Computed values

Ru-Rh compound RuRh in C2/m, No. 12
functional: MACE-MPA-0 (machine-learned potential)
ΔEf: 0.1 eV/atom

PbSi4 (lead silicide) in R3m, No. 160
functional: WC
ΔEf: 0.3 eV/atom

Cu-Au-Sn-Bi compound CuAuSn6Bi2 in C2, No. 5
functional: AM05
remark: doubtful: it includes the strain energy of another functional's geometry
ΔEf: 0.0 eV/atom

Hf6C5N in P-3m1, No. 164
functional: SevenNet-0 (machine-learned potential)
ΔEf: -1.2 eV/atom

BN in Fmm2
functional: rVV10
ΔEf: -1.3 eV/atom
measured: BN (hexagonal (α, graphite-like), P63/mmc): formation enthalpy -252.3 kJ/mol

Hg2SnSe4 (mercury tin selenide) in I-4, No. 82
functional: LDA
ΔEf: -0.3 eV/atom

Co-Pd compound Co2Pd in I4/mmm, No. 139
functional: MACE-MPA-0 (machine-learned potential)
ΔEf: 0.0 eV/atom

Sr2Co2O5 (strontium cobalt oxide) in P4/mmm, No. 123
functional: rVV10
remark: doubtful: it includes the strain energy of another functional's geometry
ΔEf: -2.0 eV/atom

LiTaO3 (lithium tantalate) in Pnma, No. 62
functional: SevenNet-0 (machine-learned potential)
ΔEf: -2.6 eV/atom
measured: LiTaO3 (rhombohedral, R3c): formation enthalpy -1416 kJ/mol (powder, 298 K, oxide melt solution calorimetry with thermochemical cycle)

4H-silicon carbide
functional: WC
remark: doubtful: it includes the strain energy of another functional's geometry
ΔEf: -0.3 eV/atom
measured: formation enthalpy -66.6 kJ/mol, or -0.345 eV/atom (4H)

Cu-Ga-Bi compound Cu6GaBi in Pmm2, No. 25
functional: r2SCAN
ΔEf: 0.1 eV/atom

KCuZrS3 in Cmcm
functional: PBE
ΔEf: -1.3 eV/atom

YCuZn in Imm2
functional: PET-OMat-S (machine-learned potential)
ΔEf: -0.3 eV/atom

Ga4O (gallium oxide) in P-43m, No. 215
functional: rev-vdW-DF2
ΔEf: -0.3 eV/atom

Pb6C5 (lead carbide) in C2/m, No. 12
functional: PBEsol
ΔEf: 1.6 eV/atom

Pb2SnTiO6 (lead tin titanium oxide) in P4/mmm, No. 123
functional: PBE
ΔEf: -1.7 eV/atom

Al2NP in P3m1
functional: PBE+D3(BJ)
ΔEf: -0.7 eV/atom

Sb2RuCoO6 in P4mm
functional: r²SCAN+rVV10
remark: doubtful: it includes the strain energy of another functional's geometry
ΔEf: -1.1 eV/atom

NbSi3C2Ge2 in P3m1, No. 156
functional: MACE-MPA-0 (machine-learned potential)
ΔEf: 0.1 eV/atom

RbV2F7 in Cmmm
functional: PBE+U
ΔEf: -3.2 eV/atom

ordered SnS0.25Se0.75 in Pm, No. 6
functional: LDA
remark: doubtful: it includes the strain energy of another functional's geometry
ΔEf: -0.4 eV/atom

CdSnO3 (cadmium metastannate) in R32, No. 155
functional: WC
remark: doubtful: it includes the strain energy of another functional's geometry
ΔEf: -1.5 eV/atom

Au-Cu-Sn compound Au5CuSn2 in Pmm2, No. 25
functional: r2SCAN
remark: doubtful: it includes the strain energy of another functional's geometry
ΔEf: 0.0 eV/atom

Li2SO in P63mc, No. 186
functional: MACE-MPA-0 (machine-learned potential)
ΔEf: -1.2 eV/atom

AlInGa6Sb8 (aluminum indium gallium antimonide) in F-43m, No. 216
functional: LAK
remark: doubtful: it includes the strain energy of another functional's geometry
ΔEf: -0.3 eV/atom

BaSrRu2O6 in Amm2
functional: vdW-DF-cx
ΔEf: -2.0 eV/atom

ordered In0.5Ga0.5As in P1, No. 1
functional: PET-OMAD-S (machine-learned potential)
ΔEf: -0.2 eV/atom

BaSb2O6 in P-31m
functional: MACE-MPA-0 (machine-learned potential)
ΔEf: -2.1 eV/atom

In6Ga2Te3Se5 in Pm, No. 6
functional: r²SCAN+D3(BJ)
ΔEf: -0.5 eV/atom

HfWC2 (hafnium tungsten carbide) in P4/mmm, No. 123
functional: PBEsol
ΔEf: -0.5 eV/atom

TaNbO4 in Cmmm
functional: LDA
remark: doubtful: it includes the strain energy of another functional's geometry
ΔEf: -2.9 eV/atom

PtNiS2 (platinum nickel sulfide) in R3m, No. 160
functional: MACE-MPA-0 (machine-learned potential)
remark: doubtful: it includes the strain energy of another functional's geometry
ΔEf: -0.2 eV/atom